Computed values

| Formula | Space group | System | experiment | Method | Result |
|---|---|---|---|---|---|
| ScTe | No. 194 | biaxial ε_∥ = +2%, (0001) plane | unstrained ScTe (P63/mmc): volume 24.71 Å³/atom (293 K, diffraction) | MACE-MPA-0 (machine-learned potential) | atomic volume 26 Å^3/atom |
| ordered SnSe0.5Te0.5 | - | 2D form, lattice fixed to that of Ge2SeTe | - | HSE | theoretical band gap 0.0 eV |